Calculated properties

We ran DFT-PBEsol on Cd2Mn2SeTe3 [P3m1] (remark: not the ground state; without LO-TO splitting) and found that its highest Γ-point phonon frequency is 200 cm⁻¹.
When K2PdSe2 [Immm] is calculated with DFT-r2SCAN (remark: without LO-TO splitting), the highest Γ-point phonon frequency is 230 cm⁻¹.
We ran HSE06+D3(BJ) on CS2 [R-3c] (at 4 GPa) (remark: without LO-TO splitting) and found that its highest Γ-point phonon frequency is 1614 cm⁻¹. When CS2 (Cmce) at ambient pressure is measured, the highest zone-centre phonon is 1530 cm⁻¹ (ATR infrared).
When Ba2Cu2STeSe [Cm] is calculated with DFT-HSE06 (remark: without LO-TO splitting), the highest Γ-point phonon frequency is 257 cm⁻¹.
When CrMn2Ni [Fm-3m] (+3.6% biaxial strain in the (001) plane, other dimensions held) is calculated with MEAM (force field) (remark: without LO-TO splitting), the highest Γ-point phonon frequency is 248 cm⁻¹.
When Sc3InO [Pm-3m] is calculated with DFT-r2SCAN (remark: without LO-TO splitting), the highest Γ-point phonon frequency is 455 cm⁻¹.
When GeAs2Te4 [R-3m] is calculated with r²SCAN+rVV10 (remark: without LO-TO splitting), the highest Γ-point phonon frequency is 201 cm⁻¹.
We ran DFT-r2SCAN on K2S2O5 [P2_1/m] ((001) biaxial strain, ε = -0.75%) (remark: without LO-TO splitting) and found that its highest Γ-point phonon frequency is 1180 cm⁻¹.